## Al₂Ir in P4/mmm
WC results
volume: 17.0 Å³ per atom

## NdMn₆Pb₆ in Immm
GGA-PBE results
volume: 21.5 Å³ per atom

## TaNbAsP in Cm, under biaxial strain of -0.75% in the (010) plane
SevenNet-l3i5 (machine-learned potential) results
volume: 16.9 Å³ per atom

## TaNbS2Se2 in P-6m2
PBE+D3(BJ) results
volume: 20.0 Å³ per atom

## beta-BiPd
SevenNet-0 (machine-learned potential) results
volume: 22.0 Å³ per atom
experimental value: volume = 20.90 Å³/atom (diffraction)

## InGaAl₄N₆ in Cm, [010] axis strained uniaxially by -0.75%
SevenNet-l3i5 (machine-learned potential) results
volume: 11.6 Å³ per atom

## cubic barium metatitanate, starting from the Pm-3m structure
GGA-PBE results
volume: 13.1 Å³ per atom
experimental value: volume = 12.87 Å³/atom (diffraction)

## In₂WO₆ in P4₂/mnm, under biaxial strain of +2% in the (001) plane
PET-MAD-S 1.6 (machine-learned potential) results
volume: 12.6 Å³ per atom

## Zn₅S₂Se₂Te in R3m
PET-OMat-S (machine-learned potential) results
volume: 23.4 Å³ per atom

## CoAl₃ in Pm-3m, [111] axis strained uniaxially by -3%
CHGNet 0.3.0 (machine-learned potential) results
volume: 13.6 Å³ per atom

## InGaNAs in Pm, under biaxial strain of +0.5% in the (001) plane
MACE-MPA-0 (machine-learned potential) results
volume: 19.6 Å³ per atom

## YNbO₄ (yttrium orthoniobate) in P2₁/c, under biaxial strain of -0.5% in the (100) plane
PET-OMAD-S (machine-learned potential) results
volume: 12.9 Å³ per atom
experimental value: unstrained YNbO4 (C2/c): volume = 12.36 Å³/atom (diffraction)

## FeCoB₂ in Pmn2₁, [010] axis strained uniaxially by +1.5%
GGA-PBEsol results
volume: 7.7 Å³ per atom

## MgInSe₂I in P2/m
PET-OMat-S+D3(BJ) (machine-learned potential) results
volume: 28.1 Å³ per atom

## ZrTi₃Si₈ in Amm2, [100] axis strained uniaxially by +0.75%
PET-MAD-S 1.6 (machine-learned potential) results
volume: 14.9 Å³ per atom

## In₄Ga₄SSe₇ in Pm, [010] axis strained uniaxially by -2.4%
r2SCAN+D3(BJ) results
volume: 26.3 Å³ per atom